Calculated properties

rhombohedral Ca3RuS6 [R-3c]; r²SCAN-L; electronic density of states near the Fermi level (within about 0.4 eV) 0.674 states/eV per atom
rhombohedral C4F6 [R-3m], +1% (0001) biaxial strain; HSE06+D3; unit-cell parameter a 7.830 Å; c lattice constant 8.021 Å; density 1.896 g/cc; mean distance to the closest neighbouring atom 1.312 Å; minimum first-shell coordination distance d_min of F 1.342 Å; longest F bond length in the first coordination shell 1.342 Å
MnFe2Si [Fm-3m], +3% biaxial strain in the (001) plane, other dimensions held; HSE06; theoretical electronic band gap 0.0 eV
tetragonal Pb2AlTaO6 [P4/mmm]; r²SCAN+SOC; reciprocal of the direction-averaged inverse hole effective mass 0.489 m_0
tetragonal HfTiNbPb [P4mm]; PET-MAD-S 1.6 (machine-learned potential); K0 106 GPa
hexagonal PdIr3Ge2 [P-6m2]; PBEsol; formation energy -0.1 eV per atom
monoclinic Ta5Mo2 [C2/m]; vdW-DF3-opt2; volume 17 Å^3/atom
orthorhombic IrCo6Ni5 [Cmmm]; PBEsol; lowest zone-center optical phonon frequency (negative if imaginary) 134.1 1/cm
Ni5Cu3 [Cmmm]; GAM; electronic density of states near the Fermi level (within about 0.2 eV) 1.320 states/eV per atom; DOS spin polarization near EF -74.81 %; largest local spin magnetic moment μ_spin 0.644 μB
orthorhombic C6H15Cl3CuN2O [Pna2_1], external pressure of 1 GPa; r²SCAN+D3(BJ) (remark: without LO-TO splitting); highest optical phonon frequency at Γ 3401 1/cm
MgSnSe2 [P4/mmm], on the lattice of MgPbSe2; BEEF-vdW; electronic density of states near the Fermi level (within about 0.2 eV) 0.071 states/eV per atom
TiNb2Mn3 [P4/mmm], +1.2% uniaxial strain along [001]; PBEsol; volume 14 Å^3/atom
monoclinic TiSSe [Cm], at the lattice parameters of VSSe; rev-vdW-DF2; electronic density of states near the Fermi level (within about 0.2 eV) 0.364 states/eV per atom
pyrochlore Gd2Sn2O7, shear strain of +3.6% between the [110] and [001] directions; PBEsol; theoretical electronic band gap 2.7 eV; vs measured: unstrained Gd2Sn2O7 (Fd-3m): band gap 4.9 eV (experimental value quoted from Pei et al.)
Hf8NiCo3 [P4/mmm]; LDA; electronic density of states near the Fermi level (within about 0.4 eV) 1.146 states/eV per atom; DOS spin polarization near EF -3.17 %; largest local spin magnetic moment μ_spin 0.225 μB
tetragonal Pd4Ni4Si3Ge [I4mm]; HISS; electronic density of states near the Fermi level (within about 0.4 eV) 0.108 states/eV per atom
orthorhombic Co3Pd4Ni [Pmm2], ε_[010] = -0.5%, uniaxial; EAM (force field); volume 13 Å^3/atom
tetragonal Ir3Pt2Al5 [P4/mmm], +2% (001) biaxial strain; r²SCAN; unit-cell parameter a 2.988 Å; c lattice constant 15.59 Å; density 13.15 g/cc; mean distance to the closest neighbouring atom 2.616 Å; minimum first-shell coordination distance d_min of Pt 2.628 Å; longest Pt bond length in the first coordination shell 3.312 Å
monoclinic Cd3AsCl2Br [Pm]; PBEsol; volume 33 Å^3/atom
monoclinic InHfZr2N4 [P2/m]; PBEsol (remark: without LO-TO splitting); highest optical phonon frequency at Γ 551 1/cm
orthorhombic V3GeC [Cmcm]; r²SCAN; unit-cell parameter a 3.063 Å; cell parameter along the b axis 9.947 Å; c lattice constant 7.822 Å; density 6.617 g/cc; mean distance to the closest neighbouring atom 2.121 Å
tetragonal MnCoZn2 [P4/mmm]; HSE06 (remark: doubtful); volume 14 Å^3/atom
tetragonal Ti2Co3Al [P4/mmm], -2.25% (001) biaxial strain; PBEsol (remark: doubtful); total magnetic moment per atom 0.1 μ_B/atom
monoclinic Nb2W2CN2 [C2], ordered, space group Imm2; HSE06; theoretical electronic band gap 0.0 eV
cubic Sr2PdAg [Fm-3m]; MACE-MPA-0 (machine-learned potential); K0 30 GPa
alpha-Bi, ε_[11-20] = -1.5%, uniaxial; r²SCAN; unit-cell parameter a 4.534 Å; c lattice constant 12.46 Å; density 9.482 g/cc; mean distance to the closest neighbouring atom 3.062 Å; minimum first-shell coordination distance d_min of Bi 3.062 Å; longest Bi bond length in the first coordination shell 3.638 Å; vs measured: unstrained Bi (A7, R-3m): density 9.8 g/cm³ (293 K); unstrained Bi (R-3m): a = 4.533, c = 11.796 Å (4.2 K, X-ray diffraction)
monoclinic AuAl [P2_1/m]; PBEsol; volume 17 Å^3/atom
rhombohedral In2Si5 [R-3m]; PET-OMAD-S (machine-learned potential); formation energy 0.3 eV per atom
C4N5S3 [P-1]; r²SCAN+D3(BJ); unit-cell parameter a 4.155 Å; cell parameter along the b axis 8.404 Å; c lattice constant 9.912 Å; density 2.192 g/cc; mean distance to the closest neighbouring atom 1.427 Å; minimum first-shell coordination distance d_min of S 1.620 Å; vs measured: a = 4.446, b = 8.407, c = 9.671 Å (single crystal, 293 K, single-crystal X-ray diffraction, on the paper's own axes)
hexagonal Y3Au2Ag3 [P-62m]; PBEsol; formation energy -0.6 eV per atom
PbTaNO2 [P4/mmm], on the lattice of BaTaNO2; PBEsol (remark: doubtful); me* 0.47 m_0
Co2Al3 [P-3m1], -1% biaxial strain in the (11-20) plane; MEAM (force field); strain energy 2.580 meV/atom; average in-plane stress (tensile positive) -3.114 GPa